DFT results

According to LDA, Sc2GaAl2N5 (space group Imm2) has a calculated E_gap of 2.46 eV.

At the WC level, NiVAs2 (space group Pmn21, orthorhombic) shows a net magnetization of 0.21 μB per atom.

According to GW (G0W0@LDA), Na2MgZnAs2 (space group P-4m2, tetragonal) (+2% biaxial strain parallel to (001)) has a calculated E_gap of 0.97 eV.

According to HSEsol, ScPO4 (space group I-4) (+0.8% biaxial strain in the (001) plane) has a calculated E_gap of 6.78 eV. Measurements on unstrained ScPO4 (I41/amd) find a band gap of 7.2 eV.